Q: What does PBE give for ordered Ga0.875Al0.125P0.375As0.625 [Cm] (under uniaxial strain of +3% in the [001] direction)?
A: The calculated lowest direct band-gap energy E_dir is 0.515 eV.

Q: What does r2SCAN give for AlBiO3 [I4/mcm] (remark: doubtful)?
A: The harmonic mean of the directional hole effective masses is 1.599 mₑ.

When SrC2 (I4/mmm) is measured, the highest zone-centre phonon is 1850 cm⁻¹ (powder).
Task: estimate the rSCAN result for tetragonal SrC2 [I4/mmm] (remark: without LO-TO splitting).
Answer: highest phonon wavenumber at q = 0 (without LO–TO splitting) 1916 cm^-1

Q: What does LDA give for ordered Ge0.5Sn0.5S0.5Se0.5 [P4/mmm]?
A: The cell volume per atom is 22.2 Å^3/atom.

Task: estimate the PW91 result for Cd7Pt3 [Im-3m].
Answer: DOS within ~0.4 eV of EF 0.383 states/eV per atom

Task: estimate the RPBE result for a 2D form of molybdenum(IV) selenide (MoSe2) (cell parameters taken from MoS2).
Answer: ionisation energy 5.03 eV

Task: estimate the PET-OMAD-S (machine-learned potential) result for ordered Hf0.5Ti0.5SiC2 [P3m1] (-3% (0001) biaxial strain).
Answer: strain energy 25.08 meV atom⁻¹ and average in-plane stress (tensile positive) -11.66 GPa

Q: What does PBE give for disodium molybdate (Na2MoO4) [Cmcm] (remark: doubtful)?
A: The harmonic mean of the directional hole effective masses is 4.026 mₑ.

Q: What does PBEsol give for ordered Sc0.5In0.5N [R-3m] (4 GPa)?
A: The total (electronic + ionic) dielectric constant is 38.5.

Q: What does r2SCAN give for CoRu [P3m1] (-1% (0001) biaxial strain)?
A: The magnetic moment is 0.82 Bohr magnetons per atom.

Task: estimate the RPBE result for CdAl [R-3m].
Answer: cell volume per atom 20.6 Å^3/atom

Q: What does PBE+D3(BJ) give for beta-gallium monoselenide (ε_biax = +2.4% in the (0001) plane, all other strains zero)?
A: The average nearest-neighbor distance is 2.479 angstrom, the min. Ga–1NN distance is 2.453 angstrom and the maximum first-shell Ga–neighbour separation r_max is 2.504 angstrom.